Calculated properties

We ran rVV10 on a neutral Re-on-S antisite (site 4 of 4) in W2VReS8 [Imm2] (24-atom cell, from the pure elements) and found that its formation enthalpy is 5.91 eV. We ran rev-vdW-DF2 on BiSbSeTe2 [P2/m] and found that its mean atomic volume is 31.9 Å3/atom. We ran GAM on the point defect Cu_Cd in Zn3CdS2Se2 [Cm] (1/4 substitution) (remark: doubtful: it includes the strain energy of another functional's geometry) and found that its substitution energy is 1.64 eV. We ran HISS on Y2Ir4NiGa3 [C222] and found that its density of states within about 0.4 eV of the Fermi energy is 0.382 states/eV per atom. We ran DFT-r2SCAN on eldfellite (FeNaS2O8) (remark: not the ground state) and found that its cell parameter a is 8.021 Å, its length of lattice vector b is 5.203 Å and its unit-cell edge length c is 7.080 Å. As measured, it has a = 8.02, b = 5.14, c = 7.18 Å (on the paper's own axes). When Nb3TaC2N2(11-20) [P-6m2] (6.0 Å thick film) is calculated with DFT-PBEsol, the density of states within about 0.2 eV of the Fermi energy is 0.602 states/eV per atom. When silver phosphate (Ag3PO4) [R3c] is calculated with DFT-HSE06, the theoretical maximum bandgap in the neighbourhood of the Fermi energy is 2.313 eV and the theoretical highest occupied to lowest unoccupied eigenvalue gap is 2.313 eV. We ran HISS on RhRb3H6(1 1 0) [Fm-3m] (12.2 Å thick film) and found that its theoretical bandgap energy is 3.80 eV.